- PZT 75/25 [No. 107], O-on-Zr antisite (OZr): the study of a defect (r2SCAN, against HSE06's band edges) mid-gap defect formation energy in the most favourable chemical-potential limit 4.31 eV
- DyInO3 [P63cm]: DFT-r2SCAN mean atomic volume 14 Å3/atom
- HoTh2Si2 [No. 127]: DFT-r2SCAN volumetric mass density 9.09 g/cc, signed distance to the hull of all other phases (positive above) 1 meV/atom, density of states at the Fermi level 0.70 per eV per atom
- TlCu3S2 [No. 12]: DFT-HSE06 computed lowest direct bandgap 1.36 eV, computed Eg (with SOC) 1.03 eV
- SrGa2Te4 [No. 66]: DFT-HSE06 computed VBM–CBM gap 1.2 eV [measured: SrGa2Te4 (I4/mcm): band gap 0.93 eV (powder, 295 K, diffuse reflectance)]
- RaLaAlO4 [No. 19]: DD-RSH-CAM with spin-orbit coupling computed VBM–CBM gap 7.1 eV
- Bi2O2(SO4) [No. 15], (310) surface plane: DFT-r2SCAN surface energy σ 0.5 J/m²
- Zn15CoV16O48 [No. 1]: r2SCAN+U mean atomic volume 11 Å3/atom
- BaCuScS3 [No. 63], gap: HSE06, wavelength: 589, thickness: 500: DFT-r2SCAN computed Kane energy at the minimum direct band gap 0.01 eV
- ordered CdTe0.25Se0.75 [No. 121], (110) surface plane: DFT-r2SCAN surface energy σ 0.3 J/m²
- AgAlP2S6 [No. 43]: r2SCAN+rVV10 volumetric mass density 3.00 g/cc, signed distance to the hull of all other phases (positive above) 6 meV/atom, energy of cohesion 3.76 eV atom⁻¹
- Na2AsS3 [No. 14]: DFT-HSE06 net spin moment 0.0 μB/atom